Computed values

According to DFT-PBEsol, PtNi<sub>3</sub>Si<sub>4</sub> (No. 6) ((001) biaxial strain, ε<sub>∥</sub> = +1.5%, ε<sub>⊥</sub> = 0) has a density of states within about 0.2 eV of the Fermi energy of 0.271 states/eV per atom, an energy difference ΔE with respect to the unstrained lattice of 7.225 meV per atom and a direction-averaged in-plane stress σ<sub>ip</sub> (positive for tension) of 6.109 GPa.

According to EAM (force field), L10 NiFe (P4/mmm) (+3% uniaxial strain along [001]) (remark: without LO-TO splitting) has a top zone-centre optical mode of 284 cm-1.

According to DFT-PBE, ZnTe has a Voigt–Reuss–Hill shear modulus of 22.43 GPa, a Hill Young's modulus E<sub>H</sub> of 57.47 GPa, a C<sub>11</sub> of 63.54 GPa, a C<sub>12</sub> of 33.81 GPa and a C<sub>44</sub> of 29.56 GPa. Measurements on ZnTe (F-43m) find a shear modulus of 23 GPa (polycrystal, 298 K), a Young's modulus of 61.3 GPa (bulk sample, nanoindentation), a C11 of 71.1 GPa (298 K), a C12 of 40.7 GPa (300 K) and a C44 of 31.2 GPa (cubic).

According to DFT (LDA), TaNbRu6 (P4/mmm) (+1.5% uniaxial strain along [100]) has a density of states within about 0.2 eV of the Fermi energy of 1.172 states/eV per atom.

According to DFT-PBEsol, CdSO4 (Cmcm) has a cell volume per atom of 13.2 Å3/atom. When CdSO4 (Pmn21) is measured, the volume is 12.12 Å³/atom (diffraction).

According to DFT-r2SCAN, PbSc<sub>2</sub>B<sub>2</sub>O<sub>7</sub> (No. 155) has a cell volume per atom of 16.8 Å3/atom.

According to DFT-PBE, LiBaGaF<sub>6</sub> (No. 163) (-0.5% axial strain in the [0001] direction) has a mean strain normal to the load axis of 0.167 %.

According to DFT-PBE, pyrochlore Nd<sub>2</sub>Ir<sub>2</sub>O<sub>7</sub> ((001) biaxial strain, ε<sub>∥</sub> = +4.5%, ε<sub>⊥</sub> = 0) has a net magnetic moment μ of 0.57 μB per atom.

According to DFT-r2SCAN, InLiO (No. 123) has a cell volume per atom of 13.3 Å3/atom.

At the DFT-PBEsol level, PbSnTe2 (P4/mmm) (remark: without LO-TO splitting) shows a top zone-centre optical mode of 87 cm-1. In experiments on Pb0.5Sn0.5Te (alloy, cubic rocksalt, Fm-3m), the highest zone-centre phonon is 29.04 cm⁻¹ (5 K, inelastic neutron scattering).

According to DFT-PBEsol, Co<sub>3</sub>Mn<sub>2</sub>S<sub>2</sub> (No. 166) (ε<sub>biax</sub> = -3% in the (0001) plane) has a cell volume per atom of 12.0 Å3/atom.

According to MACE-MPA-0+D3(BJ) (machine-learned potential), wurtzite CdS (P63mc) has a formation energy per atom of -0.68 eV/atom. As measured, it has a formation enthalpy of -162 kJ/mol (α (hexagonal), 298 K).

At the DFT-PBE level, Sn<sub>3</sub>Si<sub>4</sub>Ge<sub>7</sub> (No. 160) (ε<sub>biax</sub> = -1.6% in the (0001) plane) shows an a-axis length of 4.078 Å, a lattice constant c of 71.66 Å, a volumetric mass density of 4.715 g/cm^3, a mean nearest-neighbour (NN) spacing of 2.484 Å, a distance from silicon to the closest atom in its first coordination shell of 2.410 Å and a maximum first-shell Si–neighbour separation r<sub>max</sub> of 2.474 Å.

According to PET-OMat-S (machine-learned potential), CaF2-type PtAl<sub>2</sub> has a cell volume per atom of 17.6 Å3/atom. Experiment gives it a volume of 17.20 Å³/atom (diffraction).

According to GLLB-SC, KSrCO<sub>3</sub>F (No. 187) has a calculated E<sub>g</sub> of 8.85 eV. Measurements on it find an optical gap of 6.36 eV (single crystal, UV transmission cut-off wavelength).

At the DFT-PBEsol level, berlinite (AlPO4) (P3221) (-4.5% uniaxial strain along [11-20]) shows an a-axis length of 4.967 Å, a lattice constant c of 11.06 Å, a volumetric mass density of 2.646 g/cm^3, a mean nearest-neighbour (NN) spacing of 1.569 Å, a distance from phosphorus to the closest atom in its first coordination shell of 1.531 Å and a maximum first-shell P–neighbour separation r<sub>max</sub> of 1.538 Å. As measured, unstrained AlPO4 (berlinite (trigonal), P3121) has a density of 2.63 g/cm³ (from lattice parameters). As measured, unstrained AlPO4 (berlinite, α-quartz type, P3121) has a = 4.942, c = 10.97 Å.

At the MACE-MPA-0 (machine-learned potential) level, GaAl<sub>2</sub>N<sub>3</sub> (No. 8) (ε<sub>biax</sub> = +0.5% in the (001) plane) shows a cell volume per atom of 11.1 Å3/atom.

At the DFT-PBEsol level, GaAs (remark: without LO-TO splitting) shows a top zone-centre optical mode of 263 cm-1. As measured, it has a highest zone-centre phonon of 269.1 cm⁻¹ (polycrystal, 295 K, micro-Raman).

At the DFT (LDA) level, SrBaPb<sub>2</sub>S<sub>6</sub> (No. 121) (3 GPa) (remark: doubtful) shows a density of states within about 0.2 eV of the Fermi energy of 0.097 states/eV per atom.

According to DFT-PBEsol, CaSO4 (F-43m) (remark: doubtful) has a harmonic average of the effective mass of holes over crystal directions of 3.794 m0.

At the rigid-ion Morse (force field) level, MgZn<sub>5</sub>O<sub>6</sub> (No. 156) (-1.5% axial strain in the [1-100] direction) shows an energy difference ΔE with respect to the unstrained lattice of 0.826 meV per atom and a tension-positive uniaxial stress of -1.481 GPa.

At the DFT-PBE level, ordered Na<sub>0.5</sub>Li<sub>1.5</sub>S (No. 227) (remark: doubtful: it includes the strain energy of another functional's geometry) shows a formation energy per atom of -1.24 eV/atom.

At the r²SCAN+D3(BJ) level, ScIn2Bi2As (P-6m2) shows a cell volume per atom of 35.0 Å3/atom.

At the DFT-PBEsol level, Mg2Zn4S3Te3 (P3m1) shows a cell volume per atom of 24.8 Å3/atom.